indium phosphide (110), 14.5 Å film
functional: HSE06
ionization potential: 5.60 eV
experimental value: ionisation energy = 5.69 eV ((110) face, photoelectric threshold)

scandium bromide, tellurium substituting for bromine in a sheet, 1 in 24
functional: HSE06
ionization potential: 7.03 eV

MgPbSe2 (11-20) (No. 160), 8.0 Å film
functional: PBEsol
ionization potential: 4.83 eV

magnesium acetylide (110) (No. 136), 5.5 Å film
functional: PBEsol
ionization potential: 6.29 eV

2H-SnS2 (P-3m1), sheet, 2 layers
functional: HSE06@PBE
ionization potential: 7.32 eV
experimental value: SnS2 (P-3m1): ionisation energy = 6.54 eV

SrScAgTe3 (001) (No. 11), 9.5 Å film
functional: r²SCAN
ionization potential: 5.26 eV

CuZnGaSe3 (010) (No. 8), 5.9 Å film
functional: HSE06
ionization potential: 5.82 eV

SnHgS2 (11-20) (No. 164), 7.3 Å film
functional: PBEsol
ionization potential: 4.38 eV

AsSBr (No. 11), ultrathin sheet, 3 layers
functional: rVV10
ionization potential: 6.39 eV

InAl2BAs4 (R3m), (11-20) surface, 3.9 Å film
functional: r²SCAN
ionization potential: 5.52 eV

Pb2CGe (11-20) (No. 160), 4.0 Å film
functional: r²SCAN
ionization potential: 4.58 eV

Bi2Sb2Te3Se3, ultrathin sheet
functional: r2SCAN+D3(BJ)
remark: doubtful
ionization potential: 5.43 eV

Sr2CaI6, neutral iodine vacancy (next to 3 Sr) in a sheet, 45-atom cell
functional: HSE06
remark: doubtful
ionization potential: 4.23 eV

ordered HfS0.5Te1.5 (No. 12), ultrathin sheet, 3 layers
functional: HSE12
ionization potential: 5.01 eV

PbCd3Se2Te2 (Amm2), (010) surface, 10.1 Å film
functional: HSEsol
ionization potential: 5.59 eV

LiBaP (P63/mmc), (11-20) surface, 4.5 Å film
functional: r²SCAN
ionization potential: 1.92 eV

antifluorite magnesium germanide (110), 11.2 Å film
functional: HISS
ionization potential: 4.25 eV

MoSeTe (No. 44), ultrathin sheet, 1 layer
functional: r2SCAN+rVV10
ionization potential: 5.24 eV

GaBiO4 (010) (No. 65), 10.1 Å film
functional: HSE06
ionization potential: 8.76 eV

La2WN4 (010) (No. 70), 10.6 Å film
functional: HSE06
ionization potential: 4.72 eV

MgCd2SSe2 (Cmc21), (100) surface, 6.3 Å film
functional: HSE03
ionization potential: 6.62 eV

pyrite-type lead dioxide (110) (No. 205), 7.6 Å film
functional: r²SCAN
ionization potential: 7.20 eV

Ca2MnBr6, neutral bromine vacancy (next to 3 Ca) in a sheet, 27-atom cell
functional: MS1
remark: doubtful
ionization potential: 3.18 eV

Sr5CaO6 (010) (No. 12), 10.8 Å film
functional: vdW-DF3-opt2
ionization potential: 3.45 eV

Ga5P2Sb3 (Imm2), (100) surface, 6.2 Å film
functional: HSE06
ionization potential: 5.30 eV

strontium metavanadate (110) (No. 12), 6.7 Å film
functional: HSE06
remark: doubtful: the cells may differ in a second way, such as a distortion that only some of them made, so their differences needn't come from the stated change
ionization potential: 7.75 eV

zinc tantalate (001) (No. 136), 13.7 Å film
functional: r²SCAN
ionization potential: 7.67 eV

rock-salt strontium sulfide (110) (No. 225), 6.3 Å film
functional: PBEsol
ionization potential: 3.77 eV

NiC4N2H8O4 (No. 12), ultrathin sheet, 2 layers
functional: rVV10
ionization potential: 5.03 eV

K2PtSb2 (Cmcm), (100) surface, 13.8 Å film
functional: LDA
ionization potential: 2.76 eV

Ga3NPSb (Cm), (010) surface, 5.6 Å film
functional: HSE06
ionization potential: 5.54 eV

ScCuOS (100) (No. 129), 7.2 Å film
functional: HISS
remark: doubtful: the cells may differ in a second way, such as a distortion that only some of them made, so their differences needn't come from the stated change
ionization potential: 4.92 eV